Calculated properties

According to PBE0, NaH2PO4 (Fdd2) has a mean atomic volume of 10.3 Å³/atom. In experiments on NaH2PO4 (P21/c), the volume is 11.51 Å³/atom (diffraction).
At the r2SCAN level, Fe7RhN2 (Fm-3m) shows a mean atomic volume of 11.1 Å³/atom.
According to r2SCAN, Li3PS4 (Pnma) has a mean atomic volume of 20.2 Å³/atom.
According to r2SCAN, KCd2ScTe4 (P-3m1) has a mean atomic volume of 34.1 Å³/atom.
According to r²SCAN+U, MgV2O4 (I4_1/a) has a mean atomic volume of 10.7 Å³/atom. Experiment gives MgV2O4 (Fd-3m) a volume of 10.66 Å³/atom (diffraction).
At the r²SCAN+rVV10 level, Cs2Co2O5 (R-3m) shows a mean atomic volume of 22.9 Å³/atom.
At the PBE level, Lu3O4I (P4/mmm) shows a mean atomic volume of 17.5 Å³/atom.
At the PBE level, NaB2 (P6/mmm) shows a mean atomic volume of 11.5 Å³/atom.
At the PBE level, CsAlTe2 (I-4m2) shows a mean atomic volume of 37.7 Å³/atom.
At the r²SCAN+U level, CoF4 (I-43m) shows a mean atomic volume of 15.7 Å³/atom.
At the r²SCAN+rVV10 level, PdAu2O4 (I4_1/a) shows a mean atomic volume of 15.4 Å³/atom.
According to r²SCAN+U, MnMoO4 (P6_3mc) has a mean atomic volume of 27.5 Å³/atom. Measurements on MnMoO4 (C2/m) find a volume of 14.23 Å³/atom (diffraction).